Computed values

PBE predicts that tetragonal MoCoZn2 (No. 123) has a density of states N(E) averaged over approximately E_F ± 0.2 eV of 1.092 states/eV per atom, a mean magnitude of the group velocity on the Fermi surface of 2.587 10⁵ m/s, a spin polarization near the Fermi level of -57.33 % and a maximum local spin moment of 1.609 μB.
PBEsol predicts that SrHfNi4Si4 (C2/m) (-3% biaxial strain in the (010) plane) has a density of states N(E) averaged over approximately E_F ± 0.2 eV of 0.584 states/eV per atom and an average of the two in-plane principal stresses (tension taken as positive) of -8.975 GPa.
PBEsol gives L10 PtHg a density of states N(E) averaged over approximately E_F ± 0.2 eV of 0.283 states/eV per atom and a mean magnitude of the group velocity on the Fermi surface of 9.858 10⁵ m/s.
PBEsol gives Heusler MnPd2Sb (+0.8% uniaxial strain along [001]) a density of states N(E) averaged over approximately E_F ± 0.2 eV of 0.430 states/eV per atom, a mean magnitude of the group velocity on the Fermi surface of 5.371 10⁵ m/s, a spin polarization near the Fermi level of -15.27 %, a maximum local spin moment of 3.928 μB, an E_strained − E_unstrained of -0.114 meV per atom and a stress along the uniaxial loading direction (positive for tension) of -0.189 GPa. In experiments on unstrained MnPd2Sb (Fm-3m), the ordered moment is 4.4 μB (for Mn, magnetic and neutron diffraction study).
LDA predicts that orthorhombic WSiC2 (No. 31) (+2.25% biaxial strain in the (010) plane) has a density of states N(E) averaged over approximately E_F ± 0.2 eV of 0.431 states/eV per atom.
PBE predicts that orthorhombic TaMo (No. 65) has a density of states N(E) averaged over approximately E_F ± 0.2 eV of 0.750 states/eV per atom.
PBEsol predicts that tetragonal ordered CoGa0.5Al0.5 (No. 123) (+2% uniaxial strain along [110]) has a density of states N(E) averaged over approximately E_F ± 0.2 eV of 0.531 states/eV per atom, a mean magnitude of the group velocity on the Fermi surface of 2.543 10⁵ m/s, an E_strained − E_unstrained of 3.818 meV per atom and a stress along the uniaxial loading direction (positive for tension) of 5.472 GPa.
PBEsol predicts that monoclinic ordered AlAs0.5Sb0.5 (No. 8) has a density of states N(E) averaged over approximately E_F ± 0.2 eV of 0.363 states/eV per atom.
PBEsol gives In2GaNSb2 (P3m1) a density of states N(E) averaged over approximately E_F ± 0.2 eV of 0.203 states/eV per atom.
vdW-DF-C09 predicts that tetragonal tungsten diarsenide (No. 139) has a density of states N(E) averaged over approximately E_F ± 0.2 eV of 0.678 states/eV per atom.
PBE predicts that rhombohedral BiRuAl2O6 (No. 146) has a density of states N(E) averaged over approximately E_F ± 0.2 eV of 0.447 states/eV per atom, a spin polarization near the Fermi level of -97.36 % and a maximum local spin moment of 0.762 μB.
PBE gives tetragonal Co2HfSi2 (No. 139) a density of states N(E) averaged over approximately E_F ± 0.2 eV of 0.529 states/eV per atom, an unscreened plasma energy averaged over polarisation directions of 4.378 eV, an ω_p (basal plane) of 3.643 eV, a free-carrier plasma energy in the c direction of 5.564 eV, a product of resistivity and electron mean free path, averaged over directions of 12.41 10⁻¹⁶ Ω m² and a basal-plane ρλ of 16.54 10⁻¹⁶ Ω m².
AM05 gives orthorhombic MoNiCuAl (No. 47) (+0.5% biaxial strain in the (001) plane) a density of states N(E) averaged over approximately E_F ± 0.2 eV of 1.057 states/eV per atom and a mean magnitude of the group velocity on the Fermi surface of 2.526 10⁵ m/s.
r2SCAN gives hexagonal Ni3Co3Al2 (No. 187) a density of states N(E) averaged over approximately E_F ± 0.2 eV of 0.741 states/eV per atom, a spin polarization near the Fermi level of -61.55 % and a maximum local spin moment of 1.550 μB.
PBEsol predicts that tetragonal Sr2HfMnO6 (No. 123) (on the lattice of Sr2HfTiO6) (remark: doubtful) has a density of states N(E) averaged over approximately E_F ± 0.2 eV of 0.180 states/eV per atom and a spin polarization near the Fermi level of 68.97 %.
r2SCAN predicts that hexagonal ordered Mo0.5W0.5Co3 (No. 187) has a density of states N(E) averaged over approximately E_F ± 0.2 eV of 0.638 states/eV per atom, a spin polarization near the Fermi level of 21.40 % and a maximum local spin moment of 0.810 μB.